Q: What does r2SCAN give for La2CuGe6 (Amm2)?
A: The CIELAB lightness is 81, the a* is -1, the CIELAB yellow-blue coordinate b* is 6 and the metric chroma C*_ab is 6.

Q: What does r2SCAN give for Y3CuAu3 (Imm2)?
A: The Re ε_r at 633 nm wavelength is -11 and the ε_2 at 633 nm is 14.

Q: What does r2SCAN give for MoRu3 (P6_3/mmc)?
A: The average Mo Bader charge is 0.83 e and the average Ru Bader charge is -0.28 e.

Q: What does r2SCAN give for Zr2TiNi2Pd2As4 (Pm)?
A: The average Bader volume of Zr is 13.7 Å3, the average Bader volume of Ti is 10.6 Å3, the average Bader volume of Ni is 13.0 Å3, the average Bader volume of Pd is 17.6 Å3 and the average Bader volume of As is 20.5 Å3.

Task: estimate the r2SCAN result for Y4CO3 (P2/c).
Answer: C46 14.0 GPa

Q: What does r2SCAN+rVV10 give for C14H14O2S2 (C2/c)?
A: The average C Bader charge is 0.10 e, the average H Bader charge is 0.06 e, the average O Bader charge is -1.16 e and the average S Bader charge is 0.09 e.

Q: What does r2SCAN give for Sr2Rh4PdSb3 (P-4m2)?
A: The electron occupation of the 4d subshell per rhodium atom is 8.6, the occupied Rh 4d band centre relative to E_F is -2.52 eV, the electron occupation of the 4d subshell per palladium atom is 9.4, the occupied Pd 4d band centre relative to E_F is -2.78 eV, the electron occupation of the 5s subshell per antimony atom is 1.6 and the occupied Sb 5s band centre relative to E_F is -10.24 eV.

Task: estimate the r2SCAN result for LaAuZn2Ge (Imm2).
Answer: ratio of absorption cross-section to particle volume for a small sphere suspended in water at wavelengths of 400 to 700 nm 15 μm²/μm³ and ratio of absorption cross-section to particle volume for a small sphere suspended in water at wavelengths of 700 to 1350 nm 5.9 μm²/μm³

Q: What does r2SCAN+rVV10 give for Hf2Te3 (R-3)?
A: The Re ε_r at 633 nm wavelength is 5.8 and the ε_2 at 633 nm is 9.2.

Task: estimate the r2SCAN result for Rh4AgIn5 (P4/mmm) (remark: metallic, and in good metals electrons carry most of the heat).
Answer: ratio of bulk modulus to shear modulus 3.43, longitudinal acoustic velocity 4.23 km/s, shear wave velocity 1.94 km/s, mean acoustic wave velocity 2.18 km/s, θ_Debye 252 K and amorphous limit of the lattice thermal conductivity 0.68 W m⁻¹ K⁻¹

Q: What does r2SCAN give for K2NaPuO5 (Immm)?
A: The effective hole mass parallel to b is 2.6 m0, the m_h* along a is 4.9 m0 and the hole mass parallel to the c-axis is 12 m0.

Task: estimate the r2SCAN result for EuFe2As2 (I4/mmm).
Answer: magnetic moment 0.0 μB per atom
Experimentally, EuFe2As2 (Fmmm) has a saturation moment per atom of 1.4 μB (in a saturating field, along c, 2 K, SQUID magnetometry).

Task: estimate the r2SCAN + spin-orbit coupling result for BaPb(SO4)2 (Pmc2_1).
Answer: valence-band spin splitting 0.00 meV, conduction-band spin splitting 8 meV and spin-splitting parameter α of the conduction band 0.10 eV Å

Q: What does r2SCAN give for BaPt3As3 (Pm-3n)?
A: The ρ is 9.63 g/cc.

Q: What does r2SCAN give for Ca8Ag2In (Cm) (remark: metallic, and in good metals electrons carry most of the heat)?
A: The ratio of bulk modulus to shear modulus is 2.23, the longitudinal acoustic velocity is 3.69 km/s, the shear wave velocity is 1.96 km/s, the mean acoustic wave velocity is 2.19 km/s, the θ_Debye is 203 K and the amorphous limit of the lattice thermal conductivity is 0.41 W m⁻¹ K⁻¹.

Task: estimate the r2SCAN result for Nb2Pd3 (I4/mmm).
Answer: calculated band-gap energy 0.0 eV

Q: What does r2SCAN give for Zr2Ta2Rh (I4/mmm)?
A: The unscreened intraband plasma energy is 4.54 eV, the smallest principal Drude plasma energy ħω_p is 3.00 eV, the lowest volume plasmon energy E_p is 19.41 eV, the plasmonic figure of merit −ε′/ε″ at 633 nm is 0.17, the solar absorptance at zero transmittance is 36 % and the fraction of daylight transmitted by a 10-nm-thick film is 20 %.

Q: What does r2SCAN give for Cs3NdNb2O8 (P-3m1)?
A: The electron band mass is 0.94 m0.

Task: estimate the r2SCAN result for Ir5B4 (P63/mmc).
Answer: Im ε_inter at ħω = 3 eV 18 and Im ε_inter at ħω = 5 eV 14

Q: What does r2SCAN give for La2ScAl (P2_1/m)?
A: The ratio of absorption cross-section to particle volume for a small sphere suspended in water at wavelengths of 400 to 700 nm is 15 μm²/μm³ and the ratio of absorption cross-section to particle volume for a small sphere suspended in water at wavelengths of 700 to 1350 nm is 4.5 μm²/μm³.

Task: estimate the r2SCAN+rVV10 result for Rb3Y2ZrS6 (C2/m).
Answer: unscreened intraband plasma energy 2.00 eV, smallest principal Drude plasma energy ħω_p 1.29 eV, lowest volume plasmon energy E_p 1.04 eV, width of the transparency window above the plasmon 2.07 eV, solar absorptance at zero transmittance 79 % and fraction of daylight transmitted by a 10-nm-thick film 88 %

Task: estimate the r2SCAN shifted to the HSE06 gap result for NaCuSe2 (Pnnm).
Answer: direct-transition absorption onset at α = 10 × 10⁴ cm⁻¹ 1.52 eV, optical absorption coefficient for vertical transitions at a wavelength of 589 nm 40 per μm and maximum theoretical PV efficiency for a 0.5-micrometer-thick absorber (direct absorption only) 17.3 %

Q: What does r2SCAN give for Y7RuS5 (Cmc21)?
A: The bulk resistivity times mean free path along the axis where the product is largest is 132 ×10⁻¹⁶ Ω m².

Task: estimate the r2SCAN result for LiMg2ScSe4 (P2/m).
Answer: volume 20 A^3/atom

Q: What does r2SCAN give for CuNiSe4 (P2_1/c)?
A: The copper 3d density of states at the Fermi energy per eV per copper atom is 0.42, the nickel 3d density of states at the Fermi energy per eV per nickel atom is 0.23 and the selenium 4p density of states at the Fermi energy per eV per selenium atom is 0.33.

Task: estimate the r2SCAN+rVV10 result for In2GeTe4 (I-4).
Answer: bulk modulus 23.2 GPa

Task: estimate the r2SCAN result for SrLaMg2Ru (P4/mmm).
Answer: electron occupation of the 5d subshell per lanthanum atom 2.8, occupied La 5d band centre relative to E_F -1.83 eV, electron occupation of the 4f subshell per lanthanum atom 0.3, occupied La 4f band centre relative to E_F -1.44 eV, electron occupation of the 4d subshell per ruthenium atom 7.8 and occupied Ru 4d band centre relative to E_F -2.08 eV

Task: estimate the r2SCAN+rVV10 result for Ca(NH3)2Br2 (C2/m).
Answer: nearest-neighbour N–H distance 1.02 Å, nearest-neighbour Ca–N distance 2.46 Å and nearest-neighbour H–Br distance 2.59 Å

Task: estimate the r2SCAN+U result for NaV(SO4)2 (R-3).
Answer: nearest-neighbour S–O distance 1.45 Å, nearest-neighbour V–O distance 2.01 Å and nearest-neighbour Na–O distance 2.79 Å

Q: What does r2SCAN give for Ti4Rh7Si6 (Im-3m)?
A: The electron occupation of the 3d subshell per titanium atom is 2.8, the occupied Ti 3d band centre relative to E_F is -2.65 eV, the electron occupation of the 4d subshell per rhodium atom is 8.3, the occupied Rh 4d band centre relative to E_F is -3.76 eV, the electron occupation of the 3p subshell per silicon atom is 2.9 and the occupied Si 3p band centre relative to E_F is -4.33 eV.

Q: What does r2SCAN give for MgRh2Zn (P4/mmm)?
A: The ratio of absorption cross-section to particle volume for a small sphere suspended in water at wavelengths of 400 to 700 nm is 23 μm²/μm³ and the ratio of absorption cross-section to particle volume for a small sphere suspended in water at wavelengths of 700 to 1350 nm is 5.6 μm²/μm³.

Task: estimate the r2SCAN+rVV10 result for FrMnCmSe3 (Cmcm).
Answer: occupied Se 4p band centre relative to the VBM -1.92 eV